Formula; Space group; Method; Remark; Highest-frequency Γ mode without LO–TO splitting [cm⁻¹]; experiment
ordered NaAlSe0.5S1.5; Fmm2; r²SCAN; without LO-TO splitting; 486; -
celestite (strontium sulfate); -; r²SCAN+rVV10; without LO-TO splitting; 1245; highest zone-centre phonon = 1190 cm⁻¹ (295 K, Raman spectroscopy)
BiNaSn2Te4; C2/m; r²SCAN+rVV10; without LO-TO splitting; 149; -
defect chalcopyrite cadmium gallium telluride; -; r²SCAN+rVV10; without LO-TO splitting; 217; highest zone-centre phonon = 234 cm⁻¹ (Raman scattering)
Ba5O28Rb4W7; P2; r²SCAN; without LO-TO splitting; 963; -
cesium chlorate; R3m; r²SCAN; without LO-TO splitting; 950; -
BF5Mg; C2/c; r²SCAN+rVV10; without LO-TO splitting; 1112; -
BiPb2Te4Tl; C2/m; r²SCAN+rVV10; without LO-TO splitting; 114; -